Simulation summary

PBEsol gives Mg3 S1 Te2 in #164 a bulk elastic modulus of 57 GPa. PBEsol predicts that SrRuIrS6 in P312 has a volume per atom of 19 A^3/atom. PBE0 gives BaAl2Se4 in I422 a calculated min. direct gap of 4.936 eV. PBEsol gives delafossite silver gallate in #166 (+1.5% shear, axes [11-20] and [0001]) (remark: without LO-TO splitting) a highest Γ-point phonon frequency of 653 cm⁻¹. Measurements on unstrained AgGaO2 (3-layer polytype, R-3m) find a highest zone-centre phonon of 674 cm⁻¹ (powder, Raman). PBEsol gives CdGaSbTe in R3m (+2.25% biaxial strain in the (0001) plane) a calculated band gap of 0.0 eV. HSE06 predicts that Cu4 Ir1 Pd3 in #123 (same cell size and shape as IrPd3Zn4) has a N(E) within ~0.2 eV of EF of 0.670 states/eV per atom. r²SCAN predicts that Au3 Mg1 Ti2 in #123 has a volumetric mass density of 11.48 g cm⁻³, a mean nearest-neighbor separation of 2.829 Å, a cell length a of 3.035 Å, a c-axis lattice parameter of 11.17 Å and a mean distance d_avg of the 12 nearest atoms from the Au site of 2.905 Å. PBEsol gives Ge2 Mo2 Si1 Ti3 W1 in #38 a calculated band gap of 0.0 eV. r²SCAN gives diindium selenide in #164 (same cell size and shape as In2Te) a N(E) within ~0.2 eV of EF of 0.179 states/eV per atom. HSEsol gives Co5 Li1 in #123 a N(E) within ~0.2 eV of EF of 0.468 states/eV per atom, a spin polarisation in the vicinity of the Fermi level of -57.50 % and a largest local magnetic moment (spin contribution) of 1.997 μ_B. r²SCAN predicts that Al2 In1 Mg3 Y6 in #71 (+4.5% shear, axes [010] and [001]) has a lowest zone-center optical phonon frequency (negative if imaginary) of 49.89 cm⁻¹. PET-OMat-S (machine-learned potential) gives Ga2 S1 Se2 in #109 a ΔHf of -0.6 eV per atom. LDA predicts that In4P2AsSb in P3m1 has a lowest zone-center optical phonon frequency (negative if imaginary) of 30.52 cm⁻¹. PET-OMat-S+D3(BJ) (machine-learned potential) predicts that Cu1 Lu1 O2 in #194 has a Voigt–Reuss–Hill shear modulus of 57.30 GPa, a polycrystalline Young's modulus (Hill) of 150.4 GPa, a single-crystal elastic constant C11 of 213.1 GPa, a single-crystal elastic constant C12 of 59.33 GPa, a single-crystal elastic constant C13 of 91.60 GPa and a single-crystal elastic constant C33 of 332.1 GPa. r²SCAN gives Cr1 N1 Zr1 in #129 a ΔHf of -1.1 eV per atom. BLYP predicts that Ag3 Cu2 La1 in #191 has a ΔHf of -0.2 eV per atom. LDA predicts that Bi4 P2 Se3 in #164 (remark: without LO-TO splitting) has a highest Γ-point phonon frequency of 258 cm⁻¹. r²SCAN gives Al1 Ga2 N2 P1 in #156 (+1% (11-20) biaxial strain) (remark: doubtful) a bulk resistivity at room temperature of 33 uOhm cm. PET-OMat-S (machine-learned potential) predicts that lithium fluoride (+1.6% (110) biaxial strain) has a volume per atom of 9 A^3/atom. When unstrained LiF (Fm-3m) is measured, the volume is 8.17 Å³/atom (diffraction). r²SCAN predicts that B2 Ga1 N1 P2 in #156 has a single-crystal elastic constant C13 of 51.92 GPa, a single-crystal elastic constant C33 of 421.3 GPa, a single-crystal elastic constant C44 of 116.2 GPa, a Hill-averaged Poisson ratio of 0.175, a HV (empirical estimate) of 21.25 GPa and a longitudinal sound velocity vl (polycrystalline) of 9.530 km/s. PET-OMAD-S (machine-learned potential) predicts that Mo3 Nb1 Ta2 in #166 has a bulk elastic modulus of 214 GPa. HSE06 gives Au1 Fe2 Pd3 in #123 a calculated band gap of 0.0 eV. MACE-MPA-0 (machine-learned potential) predicts that Cu8 Ru1 in #139 has a single-crystal elastic constant C44 of 88.75 GPa, a Hill-averaged Poisson ratio of 0.339, a longitudinal sound velocity vl (polycrystalline) of 4.847 km/s, a transverse sound velocity vt of the polycrystalline aggregate of 2.394 km/s and a θD from elastic constants of 346.6 K. r2SCAN-L predicts that ordered Ta2.5Nb0.5Rh in #115 has a ΔHf of -0.3 eV per atom.